Calculated properties

With GGA-PBEsol, we obtain for the point defect In_Ga (q = 0) in As1 Ga1 In1 N1 [R3m] (relative to the pure elements, supercell of 28 atoms) (remark: doubtful) a formation energy E_f of -0.23 eV.

Calculations on Ir1 Pt2(001) [Immm] (16.7 Å slab) with GGA-PBE yield an average nearest-neighbor distance of 2.714 Å, a film thickness t from the outermost nuclear positions of 15.01 Å and a minimum nearest-neighbour distance of 2.681 Å.

Calculations on Pb3 Se1 Sn2 Te4 [I4mm] with GGA-PBEsol yield a volume of 31.5 A^3/atom.

With r²SCANh, we obtain for ordered ZnS0.25Se0.75(11-20) [R3m] (9.8 Å slab) a computed band gap of 3.12 eV.

With GGA-PBE, we obtain for sodium bismuth tetrafluoride(11-20) [R-3m] (6.2 Å slab) a conduction band minimum below the vacuum level of 2.68 eV.

With MACE-MPA-0 (machine-learned potential), we obtain for ordered Mg0.5Zn0.5O [Pmn21] a ΔHf of -2.17 eV atom⁻¹.

Calculations on Cr1 Fe1 Sb2(10-10) [P-3m1] (6.8 Å slab) with GGA-PBEsol yield a density of states within about 0.2 eV of the Fermi energy of 0.938 states/eV per atom, a spin polarization near EF of -26.26 % and a maximum local spin moment of 2.853 Bohr magnetons.

Calculations on Ge1 Sb1 Ti1(100) [P4/nmm] (7.4 Å slab) with GGA-PBE yield a density of states within about 0.2 eV of the Fermi energy of 0.750 states/eV per atom.

With GGA-PBE, we obtain for P substituting for O (3-fold site) in SrAg4PbO4 [C2] (1 in 12) a cell length a of 9.096 Å, a b of 9.333 Å, a c-axis lattice parameter of 6.428 Å, an average distance from the dopant site to its 2 nearest neighbors of 2.319 Å and a volumetric strain based on volume per atom of 4.769 %.

Calculations on a two-dimensional (2D) nanosheet of ordered W0.5Mo0.5Te2 [Cm] (2 ML) with PBE0@PBE yield a computed minimum direct energy gap of 2.194 eV.

With GGA-PBE, we obtain for a (11-20) film of CdZnO2 (about 8 Å thick (on the ordered crystal's own axes), with Hg for the outermost Cd) a conduction band minimum below the vacuum level of 4.95 eV.

With GGA-PBEsol, we obtain for the (100) surface of MnP-type NiSi [Pnma] (5.2 Å film) (remark: doubtful: it includes the strain energy of another functional's geometry) a surface formation energy of 2.40 J m-2.

With rVV10, we obtain for a sheet of WMoS2Te2 [Cm] (2 layers) a computed minimum direct energy gap of 0.992 eV.

With GGA-PBE, we obtain for TiTa2Si6 [C222] a ΔHf of -0.52 eV atom⁻¹.

Calculations on yttrium orthoniobate(001) [P2/c] (7.9 Å slab) with GGA-PBEsol yield a conduction band minimum below the vacuum level of 3.64 eV.

Calculations on the (11-20) surface of CoCu [P-6m2] (7.4 Å film) with WC (remark: doubtful: it includes the strain energy of another functional's geometry) yield a surface formation energy of 2.60 J m-2.

With GGA-PBE, we obtain for Al1 C1 Ta1 Ti1(10-10) [P-3m1] (5.3 Å slab) an average nearest-neighbor distance of 2.268 Å, a film thickness t from the outermost nuclear positions of 6.031 Å and a minimum nearest-neighbour distance of 2.064 Å.

Calculations on the point defect Ta_i (q = 0) in Mo1 Se4 Ta1 [P-6m2] (24 atoms per supercell) with DFT-LDA yield a density of states within about 0.4 eV of the Fermi energy of 0.432 states/eV per atom.

With GGA-PBEsol, we obtain for the (001) surface of MoAlB MAB phase [Cmcm] (7.7 Å film) (remark: doubtful: the k-mesh, or the interpolation on it, may be too coarse) an electron work function of 4.44 eV.

Measurements on GeSe (orthorhombic layered, Pnma) find an ionisation energy of 5.48 eV (XPS). Calculations on a two-dimensional (2D) nanosheet of alpha-germanium monoselenide (4 ML) with HSE06@PBE yield a VBM depth below vacuum of 4.81 eV.

With r²SCAN, we obtain for As2 Ca1 Pd2(100) [I4/mmm] (8.6 Å slab) (remark: doubtful: it includes the strain energy of another functional's geometry) a surface formation energy of 0.86 J m-2.

Calculations on CoRuCu2Al8 [I4/mmm] with TPSS (remark: doubtful: it includes the strain energy of another functional's geometry) yield an enthalpy of mixing ΔH_mix from the P4/mmm end members RuCuAl4 and CoCuAl4 of 7.754 meV atom⁻¹.

With PW91, we obtain for Ca1 Co4 Si4 Zr1(010) [C2/m] (3.8 Å slab) a computed band gap of 0.00 eV.

Calculations on Pt4 Ru1 [I4/mmm] with PET-MAD-S 1.6 (machine-learned potential) yield a softest optical mode frequency at q = 0 (negative if unstable) of 55.73 cm-1.

In the lab, the (110) surface of GaSb (F-43m) shows an electron affinity of 4.06 eV (single crystal, (110) face, photoelectric threshold minus gap). With SCAN, we obtain for cubic gallium(III) antimonide(110) (4.3 Å slab) a conduction band minimum below the vacuum level of 3.94 eV.

With GGA-PBEsol, we obtain for ordered Sc0.5Al0.5N(001) [I41/amd] (6.3 Å slab) a surface formation energy of 1.53 J m-2.

With HSE06@PBE, we obtain for chalcopyrite-type zinc silicon diphosphide(110) (7.6 Å slab) a VBM depth below vacuum of 6.04 eV.

With PET-MAD-S 1.6+D3(BJ) (machine-learned potential), we obtain for a two-dimensional (2D) nanosheet of Mo2 Nb1 Re1 S8 [Pm] (1-layer-thick film) a cleavage energy of 0.48 J m-2.

Calculations on a slab cut parallel to the (10-10) plane of cadmium(II) oxide (around 12 angstroms thick, outermost cadmium swapped out for copper) with DFT-LDA yield an electron work function of 5.97 eV.

Measurements on Al2O3 (corundum (α), R-3c) find a formation enthalpy of -399.09 kcal/mol (298 K). With GGA-PBE, we obtain for θ-Al2O3 [C2/m] (remark: doubtful: it includes the strain energy of another functional's geometry) a ΔHf of -2.93 eV atom⁻¹.

Calculations on ordered Hf0.5Zr0.5N [P-6m2] with GGA-PBEsol yield a volume of 11.6 A^3/atom.

Calculations on the point defect Br_Se (site 2 of 3) in ordered GaTe0.25Se0.75 [P3m1] (1 out of 12) with PBE+D3(BJ) yield a cell length a of 3.880 Å, a c-axis lattice parameter of 16.10 Å, an average distance from the dopant site to its 3 nearest neighbors of 2.683 Å and a volumetric strain based on volume per atom of 0.604 %.